Calculated properties

SbNbF8 in C2/m
functional: PBE+D3(BJ)
E_form: -2.57 eV per atom

W2Ta2Se5Te3 in P3m1, #156, -1.5% biaxial strain in the (0001) plane
functional: PBE+D3(BJ)
relative change in the (0001) interplanar spacing: 0.935 %

AlCu in R-3m, #166
functional: SevenNet-0 (machine-learned potential)
second-order elastic constant C44: 41.70 GPa
Hill-averaged Poisson ratio: 0.369
longitudinal sound speed in the polycrystalline material: 5.250 km/s
transverse acoustic velocity vT in polycrystalline form: 2.393 km/s
Debye temperature derived from elastic moduli: 335.4 K

AlN in Fm-3m
functional: MS2
volume per atom: 8.3 Å3/atom
experiment: AlN (P63mc): volume 10.43 Å³/atom (diffraction)